DFT results

crystal  space group  system  functional  volume [Å³/atom]  lab value
Sn2Si2CGe3  R3m, rhombohedral  at 1 gigapascals  PET-OMat-S (machine-learned potential)  22  -
NaCl-type LaTe  -  -  r²SCAN  34  volume 33.11 Å³/atom (diffraction)
Na4LiF5  I4/mmm  -1% biaxial strain in the (001) plane  PBE  12  -
ordered AlSe0.5S0.5  P3m1, trigonal  -  r2SCAN+D3(BJ)  23  -